Computed values

With r2SCAN, we obtain for ordered GaP0.8Sb0.2 in I-4m2, #119 a calculated smallest direct gap of 1.044 eV.
With HSE06@PBE, we obtain for beta-Si3N4 (+1.5% (0001) biaxial strain) a calculated smallest direct gap of 5.990 eV. Experiment gives unstrained Si3N4 (Fd-3m) a band gap of 4.85 eV (powder, soft X-ray emission and absorption).
With GW (G₀W₀@PBE), we obtain for Bi2O2Se in I4/mmm, #139 (-4.5% uniaxial strain parallel to [001]) a calculated smallest direct gap of 1.895 eV.
Calculations on Mn2SrO4 in C2/c, #15 with WC yield a calculated smallest direct gap of 1.885 eV.
Calculations on a 2D slab of Li4OI2 (+1.5% in-plane biaxial strain) with HSE06 yield a calculated smallest direct gap of 5.588 eV.
With GW (G₀W₀@PBE), we obtain for ordered In0.5Al0.5P in P-4m2, #115 a calculated smallest direct gap of 2.327 eV. Experimentally, In0.5Al0.5P (zincblende random alloy, F-43m) has a smallest direct gap of 2.6 eV (film, low-temperature optical absorption).
Calculations on Ba2MoWO8 in I-4 with HSE06@PBE yield a calculated smallest direct gap of 6.001 eV.
With PW91, we obtain for ilmenite SnZnO3 a calculated smallest direct gap of 1.583 eV. In the lab, it shows a band gap of 3.7 eV (powder, optical absorption).
Calculations on Hf3Si3N8 in Imm2 with r2SCAN yield a calculated smallest direct gap of 2.545 eV.
With PW91, we obtain for ordered Ba0.5Sr0.5TiO3 in Fm-3m, #225 a calculated smallest direct gap of 1.855 eV. Measurements on Ba0.5Sr0.5TiO3 (alloy, Pm-3m) find a smallest direct gap of 3.96 eV (film, optical transmittance).
With PBEsol, we obtain for Pb2BiNbO6 in Pmm2 a calculated smallest direct gap of 1.433 eV.
With PBE, we obtain for CsCl-type CsBr in Pm-3m a calculated smallest direct gap of 4.287 eV. As measured, it has a band gap of 7.3 eV.